| Crystal | Symmetry | Case | Theory | Remark | Result | lab value |
|---|---|---|---|---|---|---|
| orthorhombic ordered NbPd2In0.5Ga0.5 | Pmmm | - | SevenNet-l3i5 (machine-learned potential) | - | shear modulus (Hill average) 23.89 GPa; Young's modulus (Hill average) 68.21 GPa; Poisson's ratio (Hill average) 0.427; longitudinal speed of sound in a polycrystal 4.361 km/s; transverse speed of sound in a polycrystal 1.552 km/s; elastic Debye temperature 205.6 K | - |
| InSc3N3Sb | P3m1 | - | rev-vdW-DF2 | - | density 4.539 g/cm³; mean distance to the nearest neighbour 2.338 Å; lattice constant a 3.603 Å; lattice constant c 13.45 Å; mean distance from the Sc site to its first shell of neighbours 2.097 Å | - |
| NaCd2InS4 | Cm | - | MACE-MPA-0 (machine-learned potential) | - | bulk modulus 41 GPa | - |
| tetragonal WRuCu | I4mm | - | SG4 | doubtful: the cell is unstable against strain in DFT | elastic constant C11 262.9 GPa; elastic constant C12 308.9 GPa; elastic constant C13 218.9 GPa; elastic constant C33 390.8 GPa; elastic constant C44 142.6 GPa | - |
| MnPt2PdCo2 | P4mm | - | SevenNet-l3i5 (machine-learned potential) | - | formation energy -0.08 eV/atom | - |
| monoclinic Mn3Fe4Co | P2/m | - | MEAM (force field) | - | bulk modulus 167 GPa | - |
| orthorhombic Zr3SiAs | Cmcm | - | r2SCAN meta-GGA | - | density 5.975 g/cm³; mean distance to the nearest neighbour 2.631 Å; lattice constant a 3.734 Å; lattice constant b 12.41 Å; lattice constant c 9.037 Å; mean distance from the As site to its 6 nearest neighbours 2.644 Å | - |
| orthorhombic TaPd3 | Pmmn | - | r2SCAN+rVV10 | - | formation energy -0.49 eV/atom | TaPd3 (I4/mmm): formation enthalpy -144.4 kJ/mol (direct synthesis calorimetry at 1473 K) |
| GaBN2 | P-6m2 | at 1 GPa | r2SCAN+D3(BJ) | - | volume 12.2 Å³/atom | - |
| orthorhombic Pb4SnSe2Te3 | Imm2 | (010) plane strained biaxially by +1.5% | WC | - | calculated band gap 0.47 eV | - |
| tetragonal Nb4P5 | I4/m | (001) plane strained biaxially by -1% | DFT (PBEsol) | - | density of states within about 0.2 eV of the Fermi level 0.562 states/eV per atom; energy relative to the unstrained cell 4.357 meV/atom; mean in-plane stress, positive in tension -3.796 GPa | - |
| tetragonal FeCo2Ga3 | P4/mmm | +3% (001) biaxial strain, out-of-plane dimension fixed | r2SCAN meta-GGA | - | magnetic moment 0.56 μB/atom | - |